Computed values

monoclinic CoS2Cl2 in C2/m, monoclinic by DFT (LDA) (remark: doubtful: the gap is so narrow that the bands may be inverted) => effective mass of electrons 0.72 m_e
cubic Hf3N4 in I-43d, cubic, Pd-on-Hf substitution, 1 in 12 by r²SCAN+rVV10 => substitutional energy 8.30 eV
Rb4KF5 in I4/m, (110) surface, 12.4 Å film by rev-vdW-DF2 (remark: doubtful: it includes the strain energy of another functional's geometry) => E_surf 0.37 J/m²
MgZn5SSe5 in Pm, neutral Mg-on-Zn antisite (site 4 of 5), 24-atom cell, from the pure elements by AM05 (remark: doubtful: it includes the strain energy of another functional's geometry) => defect formation enthalpy ΔHf -1.02 eV
orthorhombic ordered In0.2Ga0.4Al0.4N in Imm2, orthorhombic, neutral In-on-Ga antisite, 30-atom cell by HISS => calculated largest Eg near the Fermi energy 3.789 eV, calculated HOMO-LUMO energy gap ΔEHL 3.789 eV
rock-salt ScN in Fm-3m, cubic, Re-on-Sc substitution, 12.5% Re by LDA (VWN) => density of states within about 0.4 eV of the Fermi energy 0.258 states/eV per atom
Mg2Ge3O8 in C2/m by BLYP => calculated band gap 3.59 eV
orthorhombic TaIrSi in Pnma, orthorhombic, Sb-on-Si substitution, 1 in 8 by DFT-HSE06 => density of states within about 0.4 eV of the Fermi energy 0.216 states/eV per atom
tetragonal SrPd2Au4 in I4/mmm, tetragonal, neutral vacancy on the Sr sublattice, 28-atom cell by DFT-HSE06 => density of states within about 0.4 eV of the Fermi energy 0.290 states/eV per atom
rhombohedral Al7P4Sb3 in R3, rhombohedral, neutral P-on-Sb antisite, 42-atom cell by DFT-HSE06 => calculated largest Eg near the Fermi energy 1.881 eV, calculated HOMO-LUMO energy gap ΔEHL 1.881 eV
monoclinic LaNiO3 in C2/c, monoclinic, (010) slab, 5.4 Å film by DFT-HSE06 (remark: doubtful) => calculated band gap 1.26 eV [lab value: bulk LaNiO3 (R-3c): band gap = 0 eV (a metal, no gap)]
Ti4CoCu3 in I4mm, (100) surface, 8.6 Å film by DFT-PBEsol => work function 4.30 eV
orthorhombic ordered AlSb0.5As0.5 in Cmmm, orthorhombic by DFT-PBEsol => volume per atom 27.2 Å³/atom
tetragonal BaMg2PtSi in I4mm, tetragonal, neutral vacancy on the Pt sublattice, 25-atom cell, from the pure elements by mBEEF (remark: doubtful: it includes the strain energy of another functional's geometry) => defect formation enthalpy ΔHf 2.25 eV
Li2FeBr4 in Cmmm by DFT-HSE06 => calculated HOMO-LUMO energy gap ΔEHL 3.352 eV, max. atomic spin moment ms 3.703 μ_B
Hf2AsP in R-3m, (10-10) surface, 5.3 Å film by DFT-HSE06 => work function 4.10 eV
orthorhombic NiSeO3 in Pnma, orthorhombic, (100) slab, 8.8 Å film by DFT-PBEsol (remark: not the ground state) => electron affinity χ 6.12 eV
cubic Ra2Sn in Fm-3m, cubic, (111) slab, 4.9 Å film by DFT-r2SCAN => ionization potential 2.22 eV
Y2Pd6B in R-3m, (0001) surface, 13.9 Å film by DFT-PBEsol => E_surf 1.43 J/m²
rhombohedral Ca2Mg4Zn in R-3m, rhombohedral, (0001) slab, 14.8 Å film by DFT-PBEsol => calculated band gap 0.00 eV
orthorhombic ordered GaP0.4Sb0.6 in Imm2, orthorhombic by r²SCAN-L => calculated direct band gap 0.333 eV [lab value: GaP0.4Sb0.6 (alloy, zinc blende, F-43m): band gap = 1.04 eV (film, 300 K, spectroscopic ellipsometry)]
cubic Ti6IrCu in Pm-3, cubic by SCAN+rVV10 => density of states within about 0.4 eV of the Fermi energy 1.266 states/eV per atom
monoclinic In2O3 in C2/m, monoclinic, (001) slab, 13.2 Å film by DFT (LDA) => calculated direct band gap 0.692 eV [lab value: bulk In2O3 (cubic, Ia-3): band gap = 2.8 eV (direct)]
tetragonal Tl2HgGeTe4 in I-42m, tetragonal, (100) slab, 12.5 Å film by AM05 (remark: doubtful: it includes the strain energy of another functional's geometry) => E_surf 0.18 J/m²
TaGa2Al, (100) slab, about 11 Å thick ({110} on the underlying tetragonal axes), with In for the outermost Al by DFT-PBEsol => density of states within about 0.2 eV of the Fermi energy 0.431 states/eV per atom
V4N3 in I4/mmm, (100) surface, 10.1 Å film by vdW-DF3-opt1 (remark: doubtful: it includes the strain energy of another functional's geometry) => E_surf 1.69 J/m²
orthorhombic Fe5B2Si in Fmmm, orthorhombic, Ge-on-Si substitution, 1 in 4 by DFT-PBEsol => unit-cell parameter a 7.708 Å, unit-cell edge length b 7.711 Å, unit-cell parameter c 10.16 Å, average distance from the dopant site to its 10 nearest neighbors 2.408 Å, atomic volume change ΔΩ/Ω0 0.975 %
monoclinic SnTaVS6 in Cm, monoclinic by MS-B86bl (remark: doubtful: it includes the strain energy of another functional's geometry) => E_form -0.66 eV atom⁻¹
tetragonal PdNi2S4 in I41/amd, tetragonal by PBEsol+DMFT => maximum PM-phase persistent d-shell moment 0.113 μ_B, maximum instantaneous local moment of a d shell 1.121 μ_B
tetragonal Mn3Fe3Ni4 in P4/mmm, tetragonal, (110) slab, 3.5 Å film by DFT-r2SCAN (remark: doubtful: it includes the strain energy of another functional's geometry) => E_surf 1.64 J/m²
rhombohedral Bi2Se2Te in R3m, rhombohedral, ultrathin sheet, 1 layer by HSE06+BSE => lowest direct exciton binding energy 0.270 eV, lowest bright exciton energy 1.459 eV
CaTiSb2 in R3m, (11-20) surface, 8.1 Å film by DFT-PBEsol (remark: doubtful) => work function 3.88 eV